DFT results

- MoPt2-type VPt2 [Immm]: HSE06 V/N 14.6 Å3/atom; vs experiment: volume 14.39 Å³/atom (diffraction)
- Mn3Ta2O8 [I41/a]: vdW-DF3-opt2 calculated bandgap energy 1.55 eV
- xenotime-type LuPO4: vdW-DF2 calculated bandgap energy 5.54 eV; vs experiment: band gap 8.27 eV (approximate value)
- melilite-type Ca2MgSi2O7: r2SCAN energy required to separate the solid into free neutral atoms 6.15 eV atom⁻¹
- chrysoberyl (BeAl2O4): r2SCAN+D3 calculated bandgap energy 7.47 eV; vs experiment: band gap 9.0 eV (approximate value)
- rutile (TiO2): r2SCAN E_form -3.30 eV atom⁻¹; vs experiment: formation enthalpy -225 kcal/mol (rutile, 298 K)
- Ba6Al4(B6O13)(B6O14)(BO3)2 [P-1]: rVV10 E_form -2.89 eV atom⁻¹
- GaF3 [R-3c], geometry: r2SCAN: B3LYP calculated bandgap energy 7.88 eV; vs experiment: band gap 9.8 eV
- stannite-type Cu2ZnGeSe4: vdW-DF-cx V/N 21.7 Å3/atom; vs experiment: volume 21.73 Å³/atom (diffraction)
- AlB2-type HfB2 [P6/mmm]: MS2 E_form -1.01 eV atom⁻¹; vs experiment: formation enthalpy -329 kJ/mol (298 K)
- PbCrO4 [P21/c], on the r2SCAN structure: CAM-B3LYP calculated bandgap energy 5.70 eV; vs experiment: band gap 2.3 eV
- L10 MnPt: BEEF-vdW E_form -0.56 eV atom⁻¹
- ZnCr2O4 [Fd-3m]: r2SCAN unit cell dimension a 8.322 Å; vs experiment: a = 8.327 Å (spinel, X-ray diffraction)
- orthoferrite SmFeO3 [Pnma]: r2SCAN0 (remark: in its own antiferromagnetic order; 4f moments left out) net spin moment 0.00 Bohr magnetons per atom; vs experiment: saturation moment per atom 0.0082 μB (orthoferrite, in a saturating field, weak ferromagnetic moment of canted antiferromagnet)
- phenacite (Be2SiO4): MS2 calculated direct band gap 6.46 eV; vs experiment: band gap 8.5 eV (single crystal, 300 K, estimate from VUV reflection and luminescence excitation spectra)
- Ce3Al [P63/mmc]: MS2 spin moment per Ce atom 0.86 μ_B
- clinopyroxene CaMgSi2O6: r2SCAN E_form -3.19 eV atom⁻¹; vs experiment: formation enthalpy -3210.8 kJ/mol (diopside, 298.15 K)
- B2 TmAu: RPBE E_form -0.89 eV atom⁻¹
- zinc-blende ZnSe [F-43m]: vdW-DF-cx E_form -0.66 eV atom⁻¹; vs experiment: formation enthalpy -164.5 kJ/mol (α, 298.15 K, vapour pressure)
- Ba3GeS5 [Pnma]: r2SCAN0 V/N 27.8 Å3/atom; vs experiment: volume 27.49 Å³/atom (296 K, diffraction)
- blue vitriol (CuSO4·5H2O): HSEsol unit cell dimension a 5.894 Å, lattice parameter b 5.976 Å, c 10.791 Å, α 77.37 °, angle β between lattice vectors a and c 82.36 °, unit-cell parameter γ 72.88 °; vs experiment: a = 5.968, b = 6.096, c = 10.637 Å (single crystal, 100 K, single-crystal X-ray diffraction, on the paper's own axes)
- CeRhAs [Pnma]: LDA E_form -1.10 eV atom⁻¹
- cubic CaZrO3: rev-vdW-DF2 unit cell dimension a 4.117 Å; vs experiment: a = 4.02 Å (diffraction)
- Cs2CuNbSe4 [Fddd]: r2SCAN E_form -1.18 eV atom⁻¹
- NaYbS2 [R-3m]: LAK spin moment per Yb atom 0.83 μ_B
- α-SeO2: LAK V/N 15.5 Å3/atom; vs experiment: volume 14.65 Å³/atom (173 K, diffraction)
- Cr [Im-3m]: BLYP longitudinal sound velocity 6.57 km/s, transverse sound velocity 3.90 km/s, ΘD 550 K; vs experiment: longitudinal speed of sound 6850 m/s, or 6.85 km/s (A2 (bcc), 323 K), transverse speed of sound 4.01 km/s, Debye temperature 630 K (low-temperature value)
- CsYHgSe3 [Cmcm]: optB86b-vdW unit cell dimension a 4.237 Å, lattice parameter b 15.823 Å, c 11.017 Å; vs experiment: a = 4.223, b = 15.839, c = 10.997 Å (153 K, diffraction, on the paper's own axes)
- Ta [Im-3m]: B3LYP ΘD 258 K; vs experiment: Debye temperature 230 K (calorimetric, low temperature)
- Ge-I: revPBE νTO(Γ) 268 cm⁻¹, LO phonon frequency at Γ 268 cm⁻¹; vs experiment: zone-centre TO phonon 37.3 meV, or 301 cm⁻¹ (zone-centre optical phonon), zone-centre LO phonon 300.7 cm⁻¹ (TO and LO equal, Raman)
- CaC2-type LuC2 [I4/mmm]: B3LYP V/N 13.3 Å3/atom
- spinel Co3O4: PBE0 highest Γ-point phonon frequency including LO-TO splitting 747 cm⁻¹